First-principles data

crystal, space group, case, functional, remark, calculated band gap [eV], experimental value
Al4N2PAs, "I-4, tetragonal", -, HSE, -, 1.93, -
Zr3FeRh2, "P4/mmm, tetragonal", -, HSE03, -, 0.00, -
MgCuZnCdSe4, "I-4, tetragonal", -, optB86b-vdW, -, 0.00, -
ordered HgS0.8Se0.2, "I-4, tetragonal", -, GGA-PBEsol, -, 0.00, -
orthorhombic RuB2, -, shear strain of +2.25% between the [001] and [100] directions, PBEsol+DMFT, -, 0.00, "unstrained RuB2 (Pmmn): band gap = 0 eV (a metal, no gap)"
Ti2Pt2SnSi, "P-4m2, tetragonal", -, GGA-PBEsol, -, 0.84, -
Hf3ZrCN3, I4mm, on the lattice of Hf3TiCN3, HSE, -, 0.00, -
RbInS2, "I-4m2, tetragonal", same cell size and shape as KInS2, LDA, -, 1.72, -
Mg2Al2S2Se3, P-3m1, -4.5% uniaxial strain along [1-100], HSE06+D3, -, 1.85, -
β-Al2TiO5, Cmcm, +1.5% biaxial strain in the (100) plane, HSE, -, 4.80, -
AlIn3P3Sb, Pm, "+2.4% uniaxial strain along [100], other dimensions held", HSE, -, 0.69, -
MoMn2Al, "Fm-3m, cubic", "under biaxial strain of -4.5% in the (001) plane, other dimensions fixed", rVV10, -, 0.00, -
FePt4Ni4, "I4/mmm, tetragonal", -, r²SCAN, -, 0.00, -
Ca2CdAs2, Cmc21, -, GGA-PBEsol, -, 0.91, band gap = 1.0 eV (UV/vis absorption)
BaZnF4, "Cmcm, orthorhombic", -, r²SCAN, -, 5.22, -
Zr2NbRuN4, "Pmm2, orthorhombic", -, r²SCAN, -, 0.00, -
OsGa, "Pm-3m, cubic", same cell size and shape as FeGa, MS-PBEl, -, 0.00, -
Na2TlCl3, "Immm, orthorhombic", -, RS-DDH, -, 5.42, -
TaZnPtNi, "I-4m2, tetragonal", -, LDA, -, 0.00, -
In2Al2NSb3, "Amm2, orthorhombic", -, LDA, doubtful: the gap is so narrow that the bands may be crossed or inverted, 0.02, -
GaO, "Immm, orthorhombic", "(001) biaxial strain, ε = +1.5%", HSE, -, 2.91, -
Be2PN3, "Cmc2_1, orthorhombic", P = 5 GPa, HSE, -, 6.32, -
ordered SrS0.25Se0.75, "R-3m, rhombohedral", -, GGA-PBEsol, -, 2.05, -
LuInS2, R3m, on the lattice of LuInSe2, r²SCAN, -, 1.46, -